alpha-Fe2O3: calculated and measured properties

Direct gap
- lab: 2.58 eV (smallest direct gap, corundum, photoelectrochemical spectral response)
- calculated, r2SCAN: 1.54 eV
- calculated, PBE0: 4.20 eV
- calculated, PBEsol: 0.35 eV
- calculated, HSEsol: 3.34 eV
- calculated, PBE+U: 1.91 eV
- calculated, rVV10: 0.47 eV
- calculated, r2SCAN0: 4.91 eV
- calculated, PBE: 0.58 eV
- calculated, GW (G₀W₀@r2SCAN): 2.35 eV
- calculated, HSE06: 3.44 eV
- calculated, BLYP: 0.57 eV
- calculated, B3LYP: 3.37 eV
- calculated, PBE+D3: 0.54 eV
- calculated, vdW-DF-cx: 0.47 eV

Band gap
- lab: 2.2 eV (α, pure)
- calculated, BEEF-vdW: 0.79 eV
- calculated, HLE17: 0.70 eV
- calculated, r2SCAN+U: 2.44 eV
- calculated, MS2: 0.12 eV
- calculated, revTPSS: 0.80 eV
- calculated, r2SCAN: 1.52 eV
- calculated, TPSS: 0.00 eV
- calculated, PBEsol: 0.34 eV
- calculated, AM05: 0.00 eV
- calculated, PBE0: 4.18 eV
- calculated, PBE: 0.56 eV
- calculated, PBE+U: 1.88 eV
- calculated, LDA: 0.00 eV
- calculated, HSE06: 3.42 eV

Thermal expansion at 300 K
- lab: 8 10⁻⁶/K (α)
- lab: 9.4 10⁻⁶/K (hematite, mean coefficient)
- lab: 12 10⁻⁶/K (hematite, 273 to 1273 K)
- calculated, r2SCAN: 8.3 10⁻⁶/K
- calculated, r2SCAN, quasi-harmonic to first order: 8 10⁻⁶/K

Highest zone-center phonon (calculated without LO-TO splitting)
- lab: 614 cm⁻¹ (corundum-type alpha, powder, Raman)
- lab: 610 cm⁻¹ (corundum-type alpha, powder, Raman spectroscopy)
- calculated, r2SCAN+U: 661 cm⁻¹
- calculated, PBEsol+U: 633 cm⁻¹

Static dielectric constant
- lab: 25 (haematite)
- calculated, r2SCAN+U, with HSE06's ε∞: 21.3
- calculated, PBEsol+U: 26.5

Net moment
- lab: 0.002 μB (saturation moment per atom, α (hematite), in a saturating field, along perpendicular to [111], weak ferromagnetic moment of canted antiferromagnet)
- calculated, PBE0: 0 μB/atom
- calculated, PBEsol+SOC: 1.44 μB/atom
- calculated, optB88-vdW+SOC: 1.201 μB/atom
- calculated, HSE03: 0 μB/atom
- calculated, r2SCAN+rVV10: 0 μB/atom
- calculated, r2SCAN: 0 μB/atom
- calculated, r2SCANh: 0 μB/atom
- calculated, AM05: 1.45 μB/atom
- calculated, LDA: 1.364 μB/atom
- calculated, optB88-vdW: 0 μB/atom
- calculated, PBEsol: 0 μB/atom
- calculated, MS2: 0.4 μB/atom
- calculated, PBE: 0 μB/atom
- calculated, HSE06: 0 μB/atom

Lattice constant a
- lab: 5.034 Å (hematite (alpha))
- calculated, r2SCAN: 5.093 Å
- calculated, LDA: 4.648 Å
- calculated, HSEsol: 4.988 Å
- calculated, revPBE+D3: 5.003 Å
- calculated, HSE06: 5.028 Å
- calculated, PBE0: 5.028 Å
- calculated, PBE: 5.007 Å
- calculated, r2SCAN+D4: 4.997 Å
- calculated, rVV10: 5.028 Å
- calculated, r2SCAN+rVV10: 4.998 Å
- calculated, PBEsol: 4.92 Å
- calculated, PBE+U: 5.096 Å
- calculated, B3LYP: 5.061 Å
- calculated, BLYP: 5.059 Å

C44
- lab: 85.69 GPa (hematite, single crystal, 298 K)
- lab: 85.3 GPa (hematite, single crystal, natural crystal, slightly imperfect)
- lab: 85 GPa (hematite, single crystal, 298 K, sample quality questionable)
- calculated, HSEsol: 94.2 GPa
- calculated, BEEF-vdW: 59.2 GPa
- calculated, PBE0: 88.3 GPa
- calculated, r2SCAN: 81.3 GPa
- calculated, vdW-DF2: 51 GPa
- calculated, r2SCAN+D3: 83.3 GPa
- calculated, AM05: 69.8 GPa
- calculated, HSE06: 88.4 GPa
- calculated, HSE06+D3: 92.7 GPa
- calculated, LDA: 172 GPa
- calculated, PBEsol: 70.9 GPa
- calculated, PBE+U: 73 GPa
- calculated, r2SCAN+U: 89.3 GPa
- calculated, PBE: 60.8 GPa

Debye temperature
- lab: 660 K (calorimetric, near 0 K, from T^3 law)
- lab: 641 K (hematite, polycrystal, 298 K, from elastic constants)
- lab: 641.2 K (α-Al2O3 type (trigonal), polycrystal, 298 K, from elastic constants, resonance)
- calculated, r2SCAN+U: 648 K

Transverse speed of sound
- lab: 4.3 km/s (hematite)
- lab: 4.233 km/s (hematite)
- lab: 4.16 km/s (α-corundum structure, polycrystal)
- calculated, r2SCAN+U: 4.21 km/s